Computed values

Tersoff (force field) predicts that 21R-SiC (uniaxial [0001] strain of +1.5%) has an energy relative to the unstrained cell of 3.855 meV/atom and a uniaxial stress, positive in tension of 8.104 GPa.
DFT (PBE) gives InGaAl2S5O [P1] (-3% biaxial strain in the (001) plane) a calculated band gap of 1.58 eV.
DFT (PBE) gives AlNi [C2/m] a volume of 12.3 Å³/atom. When AlNi (Pm-3m) is measured, the volume is 11.96 Å³/atom (diffraction).
DFT (PBEsol) gives ordered Mg0.25Zn0.75O [P3m1] ((0001) plane strained biaxially by -1.2%) a strain normal to the (0001) plane of 1.247 %.